W2Mo2S7Te (P3m1) by PBE+D3(BJ) => unit-cell parameter a 3.190 Å, lattice parameter c 24.63 Å, density 6.972 g/cm^3, mean nearest-neighbour (NN) spacing 2.432 Å, distance from tungsten to the closest atom in its first coordination shell 2.414 Å, maximum first-shell W–neighbour separation r$_{max}$ 2.416 Å
orthorhombic GaAl$_2$As$_3$ (#44), (001) plane strained biaxially by +2% by rev-vdW-DF2 => m$_e$* 0.08 mₑ
tetragonal RhNiAl$_2$ (#123) by SevenNet-0 (machine-learned potential) => lowest optical phonon frequency at Γ (imaginary shown as negative) 116.6 cm-1
tetragonal Li$_2$AlPTe (#123) by PET-OMat-S (machine-learned potential) (remark: without LO-TO splitting) => top zone-centre optical mode 440 cm-1
trigonal W$_3$MoS$_7$Se (#156), [1-100] axis strained uniaxially by -1.5% by PBE+D3(BJ) => avg. transverse strain ε$_T$ 0.261 %
InAlN2 (P3m1), at 1.5 GPa by r²SCAN => V/N 13 Å³ per atom
monoclinic zirconium titanate (#4) by GGA-PBEsol => computed E$_g$ 2.6 eV; vs measured: ZrTiO4 (alloy, Pbcn): band gap 3.65 eV (diffuse reflectance at room temperature)
PdAuPb4 (I422), -1.2% biaxial strain in the (001) plane by PET-MAD-S 1.6 (machine-learned potential) => strain-induced change in total energy 1.408 meV/atom, mean in-plane normal stress in the tension-positive convention -0.758 GPa
Co2FeMg (Fm-3m) by GGA-PBE => compression modulus 139 GPa
tetragonal TlAlSb$_2$ (#115) by GGA-PBEsol => density 6.011 g/cm^3, mean nearest-neighbour (NN) spacing 2.734 Å, unit-cell parameter a 4.521 Å, lattice parameter c 6.418 Å, average distance from the Tl site to its 4 nearest neighbors 2.855 Å
rhombohedral PbGeBiAs (#160) by DFT-LDA => near-Fermi-level density of states (DOS, window half-width ≈ 0.2 eV) 0.322 states/eV per atom, mean Fermi speed 10.60 10⁵ m/s
rhombohedral Ga$_5$P$_2$As$_3$ (#160), (0001) plane strained biaxially by -3% by PET-OMAD-S (machine-learned potential) => strain-induced change in total energy 20.63 meV/atom, mean in-plane normal stress in the tension-positive convention -5.324 GPa